Computed values

Compound & Space group & System & expt. & Functional & Remark & Result \\
\hline
shcherbinaite (vanadium(V) oxide) & - & - & volume = 12.91 Å³/atom (diffraction) & LAK & - & volume 13 Å³/atom \\
NbS4W & Cm & under biaxial strain of -1.2% in the (100) plane & - & PBE+D3(BJ) & - & longest distance from S to its first shell of neighbours 2.453 Å; strain normal to the (100) plane 0.328 % \\
face-centered cubic nickel & - & - & volume = 10.94 Å³/atom (diffraction) & DFT (PBEsol) & - & volume 10 Å³/atom \\
FeMnNi2P2 & Pmn21 & uniaxial strain ε = -2% along [100] & - & DFT (PBE) & - & volume 11 Å³/atom \\
O5WZr & Pm & - & - & rSCAN & doubtful: it includes the strain energy of another functional's geometry & energy of formation -2.8 eV/atom \\
CdHgZnS3 & Imm2 & +4.5% shear strain between [001] and [100] & - & DFT (LDA) & - & mean electron mass 0.08 m_e \\
GdPdSn & Pnma & - & - & PBE+U & - & energy of formation -0.9 eV/atom \\
BiHgS2 & P3m1 & in the InBiS2 lattice & - & rev-vdW-DF2 & - & density of states within about 0.2 eV of the Fermi level 0.558 states/eV per atom; mean Fermi velocity 2.779 10⁵ m/s \\
η-Cu2In & P63/mmc & at 2.5 GPa & - & DFT (r2SCAN) & - & change in volume -1.948 % \\
BaHfO6Sc2 & P4/mmm & - & - & DFT (PBEsol) & - & density 6.557 g/cm³; mean distance to the nearest neighbour 2.130 Å; lattice constant a 3.955 Å; lattice constant c 8.125 Å; mean distance from the Sc site to its 6 nearest neighbours 2.019 Å \\
Mg5Au & R32 & - & - & EAM (force field) & - & volume 21 Å³/atom \\
CNNb2 & Cmmm & - & - & PW91 & - & density of states within about 0.4 eV of the Fermi level 0.399 states/eV per atom \\
L12 Fe3Pd & - & without spin polarization & - & DFT (PBE) & - & density of states within about 0.4 eV of the Fermi level 2.001 states/eV per atom \\
O6PbSrTi2 & P4/mmm & - & - & hybrid DFT (HSE06) & - & theoretical smallest direct gap 3.425 eV \\
RhCo & P-6m2 & +1.5% biaxial strain in the (11-20) plane & - & MACE-MPA-0 (machine-learned potential) & - & volume 13 Å³/atom \\
Bi2P2Zn4Zr & P4/mmm & - & - & MACE-MPA-0 (machine-learned potential) & - & volume 23 Å³/atom \\